Benchmark for KRuO4 (I41/a)

### Volume
| source | value | notes |
|---|---|---|
| experiment | 17.03 Å³/atom | diffraction |
| PET-OMat-S (machine-learned potential) | 18.06 Å³/atom | calculated |
| GGA-PBEsol | 16.6 Å³/atom | calculated |
| MACE-MPA-0 (machine-learned potential) | 19.18 Å³/atom | calculated |
| GGA-PBE | 17.94 Å³/atom | calculated |
| HSE | 17.68 Å³/atom | calculated |
| r²SCAN | 16.78 Å³/atom | calculated |
| r2SCAN+rVV10 | 16.19 Å³/atom | calculated |
| AM05 | 17.62 Å³/atom | calculated |
| SevenNet-0 (machine-learned potential) | 18.14 Å³/atom | calculated |

### Néel temperature
| source | value | notes |
|---|---|---|
| experiment | 22.4 K | - |
| r²SCAN | 24 K | calculated |

### Lattice constant c
| source | value | notes |
|---|---|---|
| experiment | 12.99 Å | scheelite |
| experiment | 12.76 Å | 3.5 K, neutron powder diffraction |
| experiment | 12.991 Å | scheelite type, X-ray diffraction |
| GGA-PBEsol | 12.58 Å | calculated |
| r²SCAN | 12.65 Å | calculated |
| GGA-PBE | 13.06 Å | calculated |